DFT results

| Formula | Space group | Case | observed | Functional | Remark | Highest phonon wavenumber at q = 0 (without LO–TO splitting) [cm-1] |
|---|---|---|---|---|---|---|
| ZnSiN2 | R3m | (0001) in-plane biaxial strain of +2.4%, no out-of-plane cell relaxation | - | PET-OMat-S+D3(BJ) (machine-learned potential) | without LO-TO splitting | 975 |
| AlN | - | (0001)-plane biaxial strain: -1.5% | AlN (F-43m): highest zone-centre phonon 646 cm⁻¹ (film, infrared spectroscopic ellipsometry) | DFT (PBEsol) | without LO-TO splitting | 727 |